Benchmark for UOS (P4/nmm)

Volume
- calculated, DFT (PBEsol): 15.43 Å³/atom
- calculated, r2SCAN+rVV10: 16.48 Å³/atom
- calculated, MACE-MPA-0 (machine-learned potential): 16.1 Å³/atom
- calculated, PET-OMat-S (machine-learned potential): 16.21 Å³/atom
- calculated, SevenNet-l3i5 (machine-learned potential): 16.19 Å³/atom
- calculated, DFT (PBE): 16.18 Å³/atom
- calculated, r2SCAN meta-GGA: 16.67 Å³/atom
- calculated, PBEsol+U: 16.51 Å³/atom
- experiment: 16.48 Å³/atom (diffraction)

Lattice constant c
- calculated, DFT (PBEsol): 6.619 Å
- experiment: 6.68 Å (PbFCl type)
- experiment: 6.698 Å (100 K, diffraction)
- experiment: 6.694 Å (PbFCl type)
- experiment: 6.685 Å

Density
- calculated, r2SCAN meta-GGA: 9.5 g/cm³
- calculated, DFT (PBE): 9.79 g/cm³
- calculated, DFT (PBEsol): 10.26 g/cm³
- calculated, r2SCAN+rVV10: 9.61 g/cm³
- experiment: 9.644 g/cm³ (tetragonal)
- experiment: 9.6 g/cm³ (X-ray)